DFT-r2SCAN run on Rb4CuGe2O7 (P-1) finished: V/N = 20 Å^3/atom
DFT-r2SCAN run on CaNi2AsP (I4mm) finished: V/N = 15 Å^3/atom
r2SCAN+rVV10 run on La2YAlN (P4/mmm) finished: V/N = 25 Å^3/atom
DFT-r2SCAN run on Mg2CuAg5 (Pbam) finished: V/N = 17 Å^3/atom
r2SCAN+rVV10 run on Cs3ScU2Te6 (C2/m) finished: V/N = 39 Å^3/atom
DFT-r2SCAN run on Sc5CoBi2 (Pbam) finished: V/N = 23 Å^3/atom
DFT-r2SCAN run on Ba3Pd3Au2 (Cmcm) finished: V/N = 28 Å^3/atom
DFT-r2SCAN run on CaPtSi2 (Cmcm) finished: V/N = 19 Å^3/atom
r2SCAN+rVV10 run on Cs3LaBi2Se6 (C2/m) finished: V/N = 34 Å^3/atom
DFT-r2SCAN run on BaCuCrS3 (Cmcm) finished: V/N = 20 Å^3/atom
DFT-r2SCAN run on K3Ag2Zr4F23 (P2_1/c) finished: V/N = 14 Å^3/atom [experiment: volume = 13.86 Å³/atom (diffraction)]
DFT-r2SCAN run on Li2CaZrSe4 (P2/m) finished: V/N = 22 Å^3/atom
DFT-r2SCAN run on Sc12MgCo5 (Immm) finished: V/N = 20 Å^3/atom
DFT-r2SCAN run on Li4NI (Pbcm) finished: V/N = 18 Å^3/atom
DFT-r2SCAN run on La2Zn5Sn (Cmcm) finished: V/N = 22 Å^3/atom [experiment: volume = 21.76 Å³/atom (200 K, diffraction)]
DFT-r2SCAN run on Y6RhIr5 (Cmmm) finished: V/N = 20 Å^3/atom
r2SCAN+rVV10 run on Na2Po5 (C2/m) finished: V/N = 36 Å^3/atom
r2SCAN+U run on CsEuFeO3 (Cmcm) finished: V/N = 20 Å^3/atom
r2SCAN+rVV10 run on KCuTiBr6 (C2) finished: V/N = 30 Å^3/atom
DFT-r2SCAN run on Sr2MgZn6 (P-3m1) finished: V/N = 21 Å^3/atom
DFT-r2SCAN run on Ti6Ir7Al16 (Fm-3m) finished: V/N = 15 Å^3/atom
r2SCAN+rVV10 run on K2HgThI6 (R3) finished: V/N = 49 Å^3/atom
DFT-r2SCAN run on BaAgIn (Pnma) finished: V/N = 30 Å^3/atom
DFT-r2SCAN run on NbPtGa2 (P4/mmm) finished: V/N = 16 Å^3/atom